GGA-PBEsol predicts that monoclinic Ti3MoSi3Ge (Pm, monoclinic) (under biaxial strain of -1.5% in the (001) plane) has a mean density of states in a window of roughly ±0.2 eV centred on EF of 0.611 states/eV per atom.
PET-MAD-S 1.6 (machine-learned potential) gives monoclinic Ti2WMoSi4 (Pm, monoclinic) (under biaxial strain of +3% in the (001) plane) (remark: doubtful: it relaxed to a cell whose proportions differ from the given one's by over 8%) a strain energy per atom of 23.87 meV/atom and a mean in-plane stress (negative in compression) of 8.142 GPa.
GGA-PBE gives AuMnSb (F-43m) (remark: not the ground state) a volume of 22.3 Å³/atom. When it is measured, the volume is 21.58 Å³/atom (diffraction).
WC gives tetragonal K2PbSnF6 (P4/mmm, tetragonal) (remark: doubtful: it includes the strain energy of another functional's geometry) a formation energy of -2.37 eV/atom.
GGA-PBE predicts that trigonal MgSn2O3 (P3m1, trigonal) has a density ρ of 4.706 g/cc, a nearest-neighbor distance averaged over all atoms of 2.122 Å, an a-axis length of 3.381 Å, a c lattice constant of 22.08 Å and a ⟨dNN⟩ (Sn site, 4-fold coordination) of 2.484 Å.
EAM (force field) gives Fe3Co3Pt2 (Pmmm) a lowest zone-center optical phonon frequency (negative if imaginary) of 90.41 cm⁻¹.
GGA-PBEsol predicts that monoclinic SnGe3O8 (P2, monoclinic) (uniaxially strained by +2% along [001]) has a longest O bond length in the first coordination shell of 2.092 Å and a mean transverse strain ε_trans of -0.594 %.
HSE03 gives cubic Ba2PbOsO6 (Fm-3m, cubic) (under 3 GPa pressure) a highest spin moment of any atom of 0.997 Bohr magnetons.
GGA-PBEsol gives cubic Y3Ni6Si2 (Im-3m, cubic) (uniaxially strained by +2.4% along [111]) (remark: doubtful: the average over energy may be far from the value at the Fermi level itself, and can even change the other way) a mean density of states in a window of roughly ±0.4 eV centred on EF of 0.785 states/eV per atom.
PET-OMat-S (machine-learned potential) predicts that Sc2Pd2Pb (P4/mbm) has a lowest zone-center optical phonon frequency (negative if imaginary) of 43.84 cm⁻¹.
r²SCAN gives an ultrathin sheet of GaSe (both in-plane lattice constants changed by -2%) an electron affinity χ of 3.32 eV.
revPBE gives monoclinic CoNiSi2 (P21, monoclinic) a mean density of states in a window of roughly ±0.2 eV centred on EF of 0.405 states/eV per atom.
BLYP predicts that trigonal Ti2NbN3 (P-3m1, trigonal) has a volume of 10.4 Å³/atom.
SCAN gives an ultrathin sheet of CdCl2 an E_vac − E_VBM of 8.37 eV.
PET-OMat-S (machine-learned potential) predicts that YAl3Ga2N6 (P3m1) (-2.4% biaxial strain in the (0001) plane) has a volume of 9.5 Å³/atom.
MS2 gives cubic NiAgCuAl (F-43m, cubic) a volume of 13.0 Å³/atom.
PET-OMAD-S (machine-learned potential) gives tetragonal K2SnCl6 a volume of 27.5 Å³/atom. In experiments on K2SnCl6 (P4/mnc), the volume is 27.61 Å³/atom (diffraction).
GGA-PBEsol gives trigonal InScO3 (P3m1, trigonal) (under biaxial strain of -2.4% in the (11-20) plane) a me* of 0.36 m0.
HSEsol gives hexagonal MoVP2I2 (P-6m2, hexagonal) (under 1.5 GPa pressure) a calculated bandgap energy of 0.00 eV.
r²SCAN predicts that orthorhombic CsRbPdIBr5 (Imm2, orthorhombic) (+3% shear, axes [010] and [100]) has a strain energy per atom of 0.612 meV/atom and a tangential stress of 0.187 GPa.
SevenNet-0 (machine-learned potential) gives orthorhombic TiNiGe2 (Pmn21, orthorhombic) (uniaxially strained by -2.25% along [100]) (remark: doubtful: it relaxed to a cell whose proportions differ from the given one's by over 8%) a volume of 14.8 Å³/atom.
GGA-PBEsol gives orthorhombic MoAg (Cmmm, orthorhombic) (uniaxially strained by -3% along [100]) a longest Ag bond length in the first coordination shell of 3.252 Å.
PET-OMat-S (machine-learned potential) gives trigonal YGaN2 (P-3m1, trigonal) a formation energy of -0.79 eV/atom.
LDA predicts that hexagonal WMoS4 (P-6m2, hexagonal) (under biaxial strain of +1% in the (0001) plane) (remark: doubtful) has a me* of 0.58 m0.
PET-MAD-S 1.6 (machine-learned potential) gives monoclinic Ge2SiC (Cm, monoclinic) (uniaxially strained by +3% along [001]) a strain energy per atom of 8.511 meV/atom and a tension-positive uniaxial stress of 5.544 GPa.
GGA-PBE gives delafossite CuInO2 (uniaxially strained by -1% along [0001]) a strain energy per atom of 1.040 meV/atom and a tension-positive uniaxial stress of -2.267 GPa.
GGA-PBE predicts that rhombohedral NbBGe2 (R3m, rhombohedral) has a density ρ of 6.633 g/cc, a nearest-neighbor distance averaged over all atoms of 2.397 Å, an a-axis length of 3.227 Å, a c lattice constant of 20.73 Å and a ⟨dNN⟩ (Nb site, 4-fold coordination) of 2.373 Å.
r2SCAN+rVV10 predicts that tetragonal MgGeO2 (P4/nmm, tetragonal) has a volume of 15.0 Å³/atom.
GGA-PBEsol predicts that rhombohedral LiSr3IrO6 (R-3c, rhombohedral) ((0001) in-plane biaxial strain of +1%, no out-of-plane cell relaxation) has a nearest-neighbor distance averaged over all atoms of 2.144 Å, a minimum distance from Li to its nearest neighbors of 2.257 Å and a longest Li bond length in the first coordination shell of 2.257 Å.
PET-OMat-S (machine-learned potential) predicts that monoclinic Hf3TeSSe4 (Cm, monoclinic) (remark: doubtful: it relaxed to a cell whose proportions differ from the given one's by over 8%) has a volume of 30.0 Å³/atom.
GGA-PBE predicts that rhombohedral PtAgCu3 (R3m, rhombohedral) has a volume of 14.0 Å³/atom.
LDA predicts that triclinic Zr2HfTiO8 (P1, triclinic) (under biaxial strain of +0.5% in the (100) plane) has a volume of 10.9 Å³/atom.